Calculated properties

Task: estimate the PBEsol+SOC result for DyAsO4 (dysprosium arsenate) (space group I4_1/amd, No. 141).
Answer: maximum local spin moment 4.773 Bohr magnetons and largest single-atom μ_orb (magnitude) 2.818 Bohr magnetons

Task: estimate the DFT-HSE06 result for NaCuMnTeSe (space group P3m1, No. 156) (SL with (m, n) = (2, 2)).
Answer: maximum local spin moment 4.477 Bohr magnetons

Task: estimate the DFT-HSE06 result for PbFCl-type NdSeF.
Answer: maximum local spin moment 2.846 Bohr magnetons

Q: What does HISS give for SrFeO2 (space group Cmcm, No. 63)?
A: The maximum local spin moment is 3.528 Bohr magnetons.
In the lab, SrFeO2 (P4/mmm) shows an ordered moment of 3.6 μB (for Fe, at 10 K, by neutron diffraction, on a powder).

Q: What does HISS give for MgMnSe2 (space group P4/mmm) (1 + 1 superlattice) (remark: not the ground state)?
A: The maximum local spin moment is 4.718 Bohr magnetons.

Q: What does DFT-HSE06 give for NaCuMnTe2 (space group P3m1)?
A: The maximum local spin moment is 4.469 Bohr magnetons.

Task: estimate the SCAN result for MgMnMo2O8 (space group P2, No. 3) (SL with (m, n) = (1, 1)).
Answer: maximum local spin moment 4.352 Bohr magnetons

Task: estimate the DFT-r2SCAN result for Ag2AlFeCl6I2 (space group P1) (2 + 2 superlattice).
Answer: maximum local spin moment 3.829 Bohr magnetons

Q: What does DFT-HSE06 give for LaFeO3 (space group Pm-3m)?
A: The maximum local spin moment is 4.251 Bohr magnetons.
In the lab, LaFeO3 (orthorhombic perovskite, Pnma) shows an ordered moment of 4.6 μB (for Fe).

Task: estimate the DFT-HSE06 result for Sr2VO3 (space group P-3m1, No. 164) (remark: not the ground state).
Answer: maximum local spin moment 2.454 Bohr magnetons

Task: estimate the HISS result for Mn2FeIr2CoAlGa (space group P-4m2, No. 115) (SL with (m, n) = (2, 2)).
Answer: maximum local spin moment 4.158 Bohr magnetons

Q: What does DFT (LDA) give for Y2FeAu (space group P4/mmm) (remark: doubtful)?
A: The maximum local spin moment is 0.000 Bohr magnetons.

Q: What does DFT-HSE06 give for wolframite-type manganese molybdate?
A: The maximum local spin moment is 4.509 Bohr magnetons.

Q: What does DFT-HSE06 give for KRbGd2Se2S2 (space group Pm, No. 6) (SL with (m, n) = (2, 2))?
A: The maximum local spin moment is 7.021 Bohr magnetons.

Q: What does optB88-vdW+U+SOC give for zircon gadolinium vanadate?
A: The maximum local spin moment is 6.794 Bohr magnetons and the largest single-atom μ_orb (magnitude) is 0.008 Bohr magnetons.

Task: estimate the DFT-HSE06 result for Ag2AlFeS4 (space group I-4).
Answer: maximum local spin moment 3.840 Bohr magnetons

Q: What does DFT-r2SCAN give for AmOCl (americium oxychloride) (space group P4/nmm, No. 129)?
A: The maximum local spin moment is 6.015 Bohr magnetons.

Q: What does DFT-HSE06 give for Eu2HFCl2 (space group P21/m) (2 + 2 superlattice)?
A: The maximum local spin moment is 6.722 Bohr magnetons.

Q: What does DFT-r2SCAN give for CaMnO2 (space group Pmmm) (3 + 3 superlattice)?
A: The maximum local spin moment is 4.538 Bohr magnetons.

Q: What does r²SCAN+rVV10 give for Mn2FeIr2CoAl2 (space group P-4m2, No. 115)?
A: The maximum local spin moment is 3.456 Bohr magnetons.

Task: estimate the LDA (VWN) result for B19 TiAu (space group Pmma, No. 51) (remark: doubtful: the result may owe much to the strain of another method's geometry).
Answer: maximum local spin moment 0.380 Bohr magnetons
In experiments on it, the ordered moment is 0.15 μB (for Ti, at 2 K, by neutron diffraction, on a polycrystal).

Q: What does DFT-HSE06 give for CdNiSn2N4 (space group I-4, No. 82) (SL with (m, n) = (1, 1))?
A: The maximum local spin moment is 1.584 Bohr magnetons.

Task: estimate the PBEsol+SOC result for Y2MoO2 (space group I4/mmm).
Answer: maximum local spin moment 2.829 Bohr magnetons and largest single-atom μ_orb (magnitude) 0.019 Bohr magnetons

Task: estimate the EV93 result for Li2MnBr2Cl2 (space group Cmmm, No. 65) (SL with (m, n) = (1, 1)).
Answer: maximum local spin moment 4.471 Bohr magnetons, magnetocrystalline anisotropy energy (positive for an easy axis) -0.056 meV/atom, magnetocrystalline anisotropy energy density (positive for an easy axis) -0.423 MJ/m³ and orbital moment of the most magnetic element 0.001 Bohr magnetons